DFT results

Q: What does DFT (PBEsol) give for AgMnS2 (P63/mmc)?
A: The volume is 16.7 Å³/atom.

Q: What does DFT (PBEsol) give for BaNiSnGe2 (I4mm)?
A: The volume is 21.4 Å³/atom.

Q: What does DFT (PBEsol) give for trigonal Sn3Ge2Si7 (P3m1, #156) ((11-20) in-plane biaxial strain of -2%)?
A: The volume is 23.2 Å³/atom.

Task: estimate the r2SCAN meta-GGA result for cubic Cu4CoTi (F-43m, #216) (remark: doubtful).
Answer: volume 12.5 Å³/atom

Task: estimate the PET-MAD-S 1.6 (machine-learned potential) result for tetragonal silicon disulfide (external pressure of 1.5 GPa).
Answer: volume 21.3 Å³/atom
Experiment gives SiS2 (I-42d) at ambient pressure a volume of 21.34 Å³/atom (diffraction).

Task: estimate the PET-OMAD-S (machine-learned potential) result for MgAgCl3 (P21/m).
Answer: volume 23.3 Å³/atom

Q: What does MACE-MPA-0 (machine-learned potential) give for orthorhombic CoPt2Mo (Cmcm, #63)?
A: The volume is 14.1 Å³/atom.

Q: What does DFT (PBEsol) give for tetragonal Fe4MnV5 (P4/mmm, #123)?
A: The volume is 11.4 Å³/atom.

Task: estimate the DFT-LDA result for cubic WHf6Si (Pm-3, #200).
Answer: volume 18.6 Å³/atom

Q: What does HSE06+D3 give for monoclinic GeCl2Br2 (C2/c, #15) (external pressure of 1.5 GPa)?
A: The volume is 29.4 Å³/atom.

Task: estimate the vdW-DF-cx result for cubic perovskite NbBaO3 (external pressure of 12 GPa).
Answer: volume 12.9 Å³/atom
Experimentally, NbBaO3 (Pm-3m) at ambient pressure has a volume of 13.18 Å³/atom (diffraction).

Task: estimate the r2SCAN+D3(BJ) result for C8H18As2O4 (C2/m) (at 1 GPa).
Answer: volume 9.6 Å³/atom